- Al7As4Sb3 (space group R3): mTASK theoretical smallest direct gap 2.919 eV
- Cd3Se3Te2Zn2 (space group Cm, No. 8), -2.25% uniaxial strain along [100]: evGW0@r2SCAN theoretical smallest direct gap 1.635 eV
- C12H12S4 (space group P21/c, No. 14), at 2 GPa: DD-RSH-CAM theoretical smallest direct gap 2.933 eV
- Cd3Hg2Se5 (space group Imm2): mBEEF theoretical smallest direct gap 0.404 eV
- Bi3AlO6 (space group R3), at 9 GPa: B3LYP theoretical smallest direct gap 3.376 eV
- ramsdellite O2Ti (space group Pnma, No. 62), +2% biaxial strain in the (100) plane: HSE12 theoretical smallest direct gap 4.670 eV [experiment: unstrained O2Ti (anatase, I41/amd): smallest direct gap 3.5 eV]
- PbS (space group P63mc, No. 186): HSE06 theoretical smallest direct gap 0.867 eV [experiment: PbS (rocksalt, Fm-3m): smallest direct gap 0.41 eV (300 K, direct)]
- CdCl6K2Sn (space group R3, No. 146), on the lattice of K2CdSnBr6: evGW0@r2SCAN theoretical smallest direct gap 4.941 eV
- K2O4U (space group I4/mmm, No. 139), +2% biaxial strain in the (100) plane: DSH theoretical smallest direct gap 6.269 eV
- Ca2Nb2O7 (space group C2/m), +2% biaxial strain in the (001) plane, other dimensions held: HSE06 theoretical smallest direct gap 5.769 eV
- Ag2SSe2Sn (space group Cmc21, No. 36): r2SCAN theoretical smallest direct gap 0.301 eV
- In3Al2PSb4 (space group C2), +3% biaxial strain in the (001) plane: WC (remark: doubtful: the gap is so narrow that the bands may be crossed or inverted) theoretical smallest direct gap 0.076 eV
- Ba3O4Pb (space group Amm2, No. 38): HSE06 theoretical smallest direct gap 3.281 eV, median energy of the optical transitions 8.403 eV
- Al2C6Cl10N2S4 (space group P-1, No. 2): rVV10 theoretical smallest direct gap 0.755 eV
- GeAs2Te4 (space group R-3m), -1% uniaxial strain along [11-20]: evGW0@r2SCAN (remark: doubtful) theoretical smallest direct gap 0.325 eV
- rocksalt PbTe (space group Fm-3m, No. 225): r2SCAN+rVV10 theoretical smallest direct gap 1.026 eV [experiment: smallest direct gap 0.32 eV (rocksalt, 300 K)]
- Pb5HgS6 (space group C2/m), -0.8% biaxial strain in the (001) plane: HSE06 theoretical smallest direct gap 1.419 eV, energy relative to the unstrained cell 0.859 meV/atom, mean in-plane stress, positive in tension -0.623 GPa
- hexagonal LiO (space group P63/mmc, No. 194), -1.5% biaxial strain in the (10-10) plane: r2SCAN theoretical smallest direct gap 2.848 eV [experiment: unstrained LiO (P63/mmc): optical gap 3.0 eV (powder, 295 K, UV/Vis diffuse reflectance)]
- C10H2I2O2S2 (space group P21/c, No. 14), at 4.5 GPa: HSE12 theoretical smallest direct gap 1.102 eV, hole mass (harmonic mean over directions) 0.976 m_e
- F4La2SrTe2 (space group I4/mmm, No. 139): HSEsol theoretical smallest direct gap 1.180 eV
- C4H2N4S4 (space group C2/c, No. 15), at 6 GPa: rVV10 theoretical smallest direct gap 2.719 eV
- TlSe-type InTe: BEEF-vdW theoretical smallest direct gap 0.274 eV [experiment: band gap 0.22 eV (polycrystal, optical absorption)]
- BiFO (space group R-3m, No. 166): DD-RSH-CAM theoretical smallest direct gap 5.354 eV [experiment: BiFO (P4/nmm): band gap 3.4 eV]
- Mg4S3Te3Zn2 (space group P3m1, No. 156), at 3 GPa: HSE06 theoretical smallest direct gap 2.409 eV, hole mass (harmonic mean over directions) 0.403 m_e
- Pb2Se3SiTe (space group P21/m, No. 11), on the lattice of Ba2SiTeSe3: HSE06 theoretical smallest direct gap 1.608 eV
- Ge2O7Pb2Zn (space group P-421m, No. 113), on the lattice of Ca2ZnGe2O7: PBEsol theoretical smallest direct gap 1.813 eV
- Al2O8PTa (space group Cmmm, No. 65), at 6 GPa: HSE06 theoretical smallest direct gap 3.178 eV
- S2W (space group P-6m2, No. 187): GFN1-xTB (tight binding) (remark: doubtful: it relaxed to a cell whose proportions differ from the given one's by over 8%) theoretical smallest direct gap 2.159 eV [experiment: S2W (P63/mmc): smallest direct gap 1.97 eV (roughly, as the A exciton's energy, at an unstated temperature, by spectroscopic ellipsometry, on exfoliated multilayer flakes)]
- O4Pb2Ti (space group I4/mmm, No. 139), at 6 GPa: HSE06 theoretical smallest direct gap 2.644 eV
- HfSSe7Sn3 (space group Cm, No. 8), -0.5% uniaxial strain along [010]: r2SCAN+rVV10 theoretical smallest direct gap 0.656 eV
- zincblende AlP (space group F-43m, No. 216): AM05 theoretical smallest direct gap 3.190 eV [experiment: smallest direct gap 3.62 eV (zincblende, 298 K)]
- Ag2MgSiO4 (space group I-4): DD-RSH-CAM theoretical smallest direct gap 4.283 eV